CdHg3S2Te2 (space group R3m) was studied in MACE-MPA-0+D3(BJ) (machine-learned potential), where its volume per atom equals 30.6 Å3/atom.
CoNi<sub>3</sub>Al<sub>3</sub> (space group Imm2, no. 44) was studied in r2SCAN, where its volume per atom equals 12.0 Å3/atom.
Within r2SCAN+SOC, SrCd<sub>2</sub>Ge<sub>2</sub> (space group I4/mmm, no. 139) is found to have a volume per atom of 23.9 Å3/atom. As measured, SrCd2Ge2 (I4/mmm) has a volume of 24.18 Å³/atom (diffraction).
Within PBEsol, Hg2Sn4TeSSe4 (space group Cmmm) is found to have a volume per atom of 25.4 Å3/atom.
ScNbO<sub>4</sub> (space group Cmmm, no. 65) was studied in PBEsol, where its volume per atom equals 11.8 Å3/atom.
Within PBEsol, Ag<sub>3</sub>CuIn<sub>3</sub> (space group P6<sub>3</sub>/mmc, no. 194) is found to have a volume per atom of 19.2 Å3/atom.
LiInSi<sub>2</sub>O<sub>6</sub> clinopyroxene was studied in SevenNet-l3i5 (machine-learned potential), where its volume per atom equals 11.7 Å3/atom. As measured, it has a volume of 11.19 Å³/atom (diffraction).
CuIrS<sub>2</sub> (space group C2/m, no. 12) was studied in HSE06, where its volume per atom equals 16.9 Å3/atom.
Within PET-OMat-S (machine-learned potential), Ba4CuZn (space group P4/mmm) is found to have a volume per atom of 41.9 Å3/atom.
La<sub>2</sub>AlInO<sub>2</sub> (space group P4mm, no. 99) was studied in r2SCAN, where its volume per atom equals 23.2 Å3/atom.
Within HSE06, Ba<sub>4</sub>Pb<sub>2</sub>HfO<sub>8</sub> (space group I4/mmm, no. 139) is found to have a volume per atom of 19.7 Å3/atom.
Cs<sub>3</sub>K<sub>2</sub>AgBi<sub>2</sub> (space group C2/m, no. 12) was studied in PBEsol, where its volume per atom equals 42.0 Å3/atom.